With HSE06 hybrid DFT, we obtain for GeNiPd (P4/nmm) ((110) biaxial strain, ε = -0.75%) a calculated band gap of 0.00 eV.
With HSE06+D3(BJ), we obtain for Sb4S3SeTe2 (R3m) (+5.4% shear strain between [11-20] and [1-100]) a calculated band gap of 0.25 eV.
With HSE06 hybrid DFT, we obtain for NiTe2 (Pa-3) (in the unit cell of PdTe2) a calculated band gap of 0.00 eV. Measurements on unstrained NiTe2 (P-3m1) find a band gap of 0 eV (a metal, no gap).
With DFT (PBEsol), we obtain for Ca2F2S (P-3m1) a calculated band gap of 3.59 eV.
With DFT (PBEsol), we obtain for H6Li2Pt (Fm-3m) ((001) biaxial strain, ε = +2.4%) a calculated band gap of 2.49 eV.
With LDA (VWN), we obtain for LaYO2Te (I4mm) a calculated band gap of 1.59 eV.
Calculations on GaN4Sc3 (Pmmn) with r2SCANh yield a calculated band gap of 1.46 eV.
Calculations on Al2InN4Sc (R-3m) (-3.6% (0001) biaxial strain, out-of-plane dimension fixed) with B3LYP yield a calculated band gap of 2.91 eV.
With HSE06 hybrid DFT, we obtain for SZn (R3m) a calculated band gap of 3.32 eV. Experiment gives SZn (sphalerite, F-43m) a band gap of 3.6 eV (at Γ).
With r2SCAN+rVV10, we obtain for La2Ir2Ni (Immm) (+3% biaxial strain in the (001) plane) a calculated band gap of 0.00 eV.
With DFT-LDA, we obtain for B8P5Sb3 (Pm) a calculated band gap of 0.24 eV.
With HSE06 hybrid DFT, we obtain for Cd3HgS2Te2 (P3m1) (ε = +2% along [0001], all other strain components zero) (remark: doubtful: the gap is so narrow that the bands may be crossed or inverted) a calculated band gap of 0.13 eV.
Calculations on NaAlS2 (R-3m) with vdW-DF2 yield a calculated band gap of 1.00 eV.
Calculations on CaGe2NiSi (I4mm) (in the unit cell of CaPtSiGe2) with PBEsol+DMFT yield a calculated band gap of 0.00 eV.
With PBE0, we obtain for Al5AsPSb3 (Imm2) a calculated band gap of 2.32 eV.
Calculations on AlFe4Sn2V (R-3m) with HSE06 hybrid DFT yield a calculated band gap of 1.09 eV.